Calculated properties

Q: What does LDA give for TiSnS4 (Imma)?
A: The formation energy from the elements is -0.97 eV per atom.

Task: estimate the PBEsol result for a substitutional I impurity at the Cl site (I_Cl) in a sheet of ZrNCl (1 out of 8) (remark: doubtful).
Answer: conduction band minimum below the vacuum level 4.58 eV

Q: What does PBEsol give for trigonal ordered GaP0.5As0.5 (P3m1)?
A: The lattice parameter a is 3.909 Å, the unit-cell parameter c is 12.89 Å, the D_calc is 4.775 g/cm^3, the mean nearest-neighbour (NN) spacing is 2.387 Å and the shortest interatomic distance is 2.362 Å.

Q: What does LDA give for a freestanding sheet of CrTa3Se8?
A: The magnetic moment per atom is 0.12 μ_B/atom.

Q: What does r2SCAN give for a substitutional Bi impurity at the Te site (Bi_Te) in moncheite (PtTe2) (1 out of 18)?
A: The lattice parameter a is 4.054 Å, the unit-cell parameter c is 5.530 Å, the average nearest-neighbor distance at the 3-coordinate dopant site is 2.803 Å and the relative variation of the volume per atom is 0.696 %.

Task: estimate the r2SCAN result for the (0 1 0) monoclinic Al2Ni3Sb2 surface (Cm) (7.9-Å-thick slab) (remark: doubtful: it includes the strain energy of another functional's geometry).
Answer: surface energy per unit area 1.24 J m-2

Q: What does MACE-MPA-0 (machine-learned potential) give for InAlN2 (R3m)?
A: The mean atomic volume is 13.1 Å^3/atom.

Task: estimate the LAK result for a freestanding sheet of monoclinic W3S4Se2 (Cm) (1L nanosheet) (remark: doubtful).
Answer: ionization potential 5.38 eV

Q: What does PBEsol give for cubic BiNa3 (Fm-3m)?
A: The formation energy from the elements is -0.38 eV per atom.
In experiments on BiNa3 (hexagonal, P63/mmc), the formation enthalpy is -45.5 kcal/mol (298 K).

Q: What does LDA give for the (1 1 0) rock-salt HfN surface (Fm-3m) (19.3-Å-thick slab)?
A: The density of states N(E) averaged over approximately EF ± 0.2 eV is 0.394 states/eV per atom.

Q: What does MACE-MPA-0 (machine-learned potential) give for the (10-10) trigonal ordered W0.5Mo0.5Ge surface (P-3m1) (5.4-Å-thick slab)?
A: The surface energy per unit area is 1.35 J m-2.

Task: estimate the PBEsol result for the (001) surface of Ti2NbN3 (I4/mmm) (6.4 Å film).
Answer: density of states N(E) averaged over approximately EF ± 0.2 eV 0.350 states/eV per atom

Q: What does HSEsol give for chalcopyrite MgSiN2?
A: The calculated widest band gap in the vicinity of the Fermi level is 4.661 eV and the calculated energy of the lowest unoccupied state relative to the highest occupied state is 4.661 eV.
Experiment gives MgSiN2 (wurtzite-type superstructure, orthorhombic, Pna21) a band gap of 5.6 eV (powder, X-ray absorption and emission spectroscopy).

Task: estimate the PBEsol result for monoclinic PtCo (C2/m) (remark: without LO-TO splitting).
Answer: ω_max(Γ) 240 1/cm

Q: What does SCAN give for orthorhombic W6Nb (Fmmm) (remark: doubtful: the average over energy may be far from the value at the Fermi level itself, and can even change the other way)?
A: The density of states N(E) averaged over approximately EF ± 0.4 eV is 0.423 states/eV per atom.

Q: What does PBE+D3(BJ) give for a (0 0 1) slab of stranskiite (Zn2CuAs2O8) (18.8-Å-thick slab)?
A: The ionization potential is 7.63 eV.

Q: What does PBEsol give for a neutral Al vacancy (next to 2 As and 2 P) in GaAl3P3As (Cm) (under -1% of biaxial strain in the (001) plane (on the ordered crystal's own axes), 32-atom cell, from the pure elements)?
A: The E_form is 4.16 eV.

Task: estimate the LDA result for the (0 1 0) orthorhombic ordered TaAs0.5P0.5 surface (Imm2) (5.0-Å-thick slab).
Answer: E_vac − EF 4.75 eV

Q: What does r2SCAN give for tetragonal CdCsIBr2 (P4/mmm)?
A: The calculated bandgap energy is 0.86 eV.

Task: estimate the PBEsol result for Li7Mg (Im-3m).
Answer: formation energy from the elements -0.02 eV per atom

Task: estimate the r2SCAN result for a sheet of TiS2 (P-3m1) (4 layers).
Answer: density of states N(E) averaged over approximately EF ± 0.2 eV 0.079 states/eV per atom

Q: What does PET-OMat-S (machine-learned potential) give for Se substituting for Te in ZnTe (F-43m) (1 in 16)?
A: The substitution energy E_sub is -0.37 eV.

Task: estimate the PET-MAD-S 1.6 (machine-learned potential) result for the (1 1 0) tetragonal SnPb4Se5 surface (I4/mmm) (12.1-Å-thick slab).
Answer: surface energy per unit area 0.17 J m-2

Task: estimate the PBE result for the (11-20) rhombohedral NaHFCl surface (R3m) (4.1-Å-thick slab).
Answer: ionization potential 7.47 eV